DFT results

When rutile tin dioxide(100) surface (space group P4<sub>2</sub>/mnm) (slab thickness = 4.8 Å) is calculated with DFT (PBEsol), the surface energy γ is 1.3 J m⁻².
When D019 Mg<sub>0.75</sub>Cd<sub>0.25</sub> is calculated with DFT (PBE), the DOS within ~0.2 eV of E<sub>F</sub> is 0.316 states/eV per atom.
When monoclinic lithium carbonate(001) surface (slab thickness = 5.8 Å) is calculated with RPBE, the electron affinity (EA) is 1.0 eV.
We ran DFT (PBE) on Nb<sub>Ti</sub> in TiTaSi<sub>4</sub> (space group F222) (site fraction 1/6) and found that its lattice parameter along the a axis is 4.815 Å, its b is 8.354 Å, its cell length c is 8.637 Å, its average bond length at the dopant site (14 nearest neighbors) is 2.871 Å and its relative change in mean atomic volume is 0.339 %.
We ran DFT (PBE) on ordered W<sub>0.5</sub>Mo<sub>0.5</sub>N (space group Pnnm) and found that its enthalpy of formation is -0.3 eV/atom.
As measured, Sb2SeTe2 (R-3m) has a band gap of 0.34 eV (296 K, optical transmission). We ran r2SCAN+D3(BJ) on Sb<sub>2</sub>SeTe<sub>2</sub> (space group R3m) and found that its theoretical E<sub>gap</sub> is 0.2 eV.
We ran DFT (PBEsol) on ordered Mg<sub>0.75</sub>Cd<sub>0.25</sub>O(010) surface (space group C2/m) (slab thickness = 6.2 Å) and found that its VBM depth below vacuum is 4.5 eV.
We ran PET-OMat-S+D3(BJ) (machine-learned potential) on a neutral In vacancy in InAlAsSb (space group R3m) (28-atom cell, from the pure elements) and found that its E<sub>form</sub> is 3.0 eV.